Simulation summary

At the DFT (r2SCAN) level, TaTi2N3 (space group Cm) shows an atomic volume of 10.1 Å^3/atom.
According to DFT (r2SCAN), Sn2Pb3Si3 (space group Pm) has a heat of formation of 0.29 eV/atom.
At the DFT (PBEsol) level, wurtzite ZnTe (space group P63mc) shows an atomic volume of 27.8 Å^3/atom. As measured, ZnTe (P63mc) has a volume of 27.59 Å³/atom (diffraction).
At the MACE-MPA-0+D3(BJ) (machine-learned potential) level, HfSSe (space group P3m1) shows a Voigt–Reuss–Hill shear modulus of 25.03 GPa, a Hill Young's modulus EH of 60.94 GPa, a single-crystal elastic constant C11 of 132.4 GPa, a single-crystal elastic constant C12 of 22.54 GPa, a single-crystal elastic constant C13 of 7.53 GPa and a single-crystal elastic constant C33 of 39.82 GPa.